DFT results

crystal  space group  system  functional  remark  result  lab value
Y3GaS6  Cmc21  -  DD-r2SCANH  -  calculated largest energy gap near the Fermi level 3.537 eV; calculated E_LUMO − E_HOMO 3.537 eV  band gap 2.88 eV (powder, optical absorption edge)
monoclinic SrSc2Te4  P21/m, #11  Bi incorporated on the Te sublattice (next to 3 Sc), 1 out of 16  r2SCAN meta-GGA  -  a 4.269 Å; cell length b 14.67 Å; length of lattice vector c 7.306 Å; average nearest-neighbor distance at the 3-coordinate dopant site 2.965 Å; ΔV_atom/V_atom 0.102 %  -
hexagonal YPd2Sn  P63/mmc, #194  neutral Sn-on-Y antisite defect, 32-atom supercell, elemental reference states  r2SCAN meta-GGA  -  defect formation enthalpy ΔHf 2.11 eV  -
tetragonal Hf3Ru4Fe  P4/mmm, #123  neutral Hf vacancy (8-fold site), supercell of 32 atoms  DFT (PBEsol)  doubtful  net spin magnetization integrated over the cell 16.32 μ_B  -
CuS2C2O6F6  P-1  sheet, 2 layers  rVV10  -  hole eff. mass (directional harmonic avg.) 2.706 m₀; max. atomic spin moment ms 0.679 μ_B  -
tetragonal Ti2MoRu  P4/mmm, #123  neutral Mo-on-Ti antisite defect, supercell of 32 atoms  HSE06 hybrid DFT  -  electronic DOS in a window of about ±0.4 eV centered on the Fermi energy 0.639 states/eV per atom  -
Cu2ZnSiS4  Pmn21  Ga substituting for Cu, 1 in 8  DFT (PBEsol)  -  ΔE_sub 1.45 eV  -
cubic perovskite MgTlF3  -  neutral Tl self-interstitial, supercell of 40 atoms  PBE0  -  calculated largest energy gap near the Fermi level 0.676 eV; calculated E_LUMO − E_HOMO 0.000 eV  -